Simulation summary

HfTi3Ru4 (space group No. 47); r²SCAN; average volume per atom 15.1 Å3/atom
HoPd2Sn (space group No. 225); r²SCAN; average volume per atom 18.9 Å3/atom [expt.: volume = 18.84 Å³/atom (diffraction)]
Li2CuPdO4 (space group No. 10); r²SCAN; average volume per atom 9.5 Å3/atom
Ti6GaAl5 (space group No. 10); r²SCAN; average volume per atom 16.0 Å3/atom
Sc6MgIn (space group No. 123); r²SCAN; average volume per atom 23.8 Å3/atom
AuRhTe4 (space group No. 12); r2SCAN+rVV10; average volume per atom 25.4 Å3/atom
AgAlTeSe (space group Cc); r2SCAN+rVV10; average volume per atom 27.1 Å3/atom
Pb3MgBr8 (space group No. 166); r2SCAN+rVV10; average volume per atom 33.5 Å3/atom
TlW2MoO8 (space group No. 164); r2SCAN+U; average volume per atom 18.2 Å3/atom
Cu3In7 (space group Im-3m); r²SCAN; average volume per atom 20.9 Å3/atom
ZrGe (space group No. 225); r²SCAN; average volume per atom 20.5 Å3/atom
Ba3GaBi3 (space group Cmce); r2SCAN+rVV10; average volume per atom 40.1 Å3/atom
Sc2Nb3C4 (space group No. 12); r²SCAN; average volume per atom 12.9 Å3/atom
La3Au2Sb3 (space group No. 194); r2SCAN+rVV10; average volume per atom 28.6 Å3/atom
Ag2ZnBr2Cl2 (space group No. 31); r2SCAN+rVV10; average volume per atom 25.9 Å3/atom
YMg6Ni6 (space group No. 71); r²SCAN; average volume per atom 15.2 Å3/atom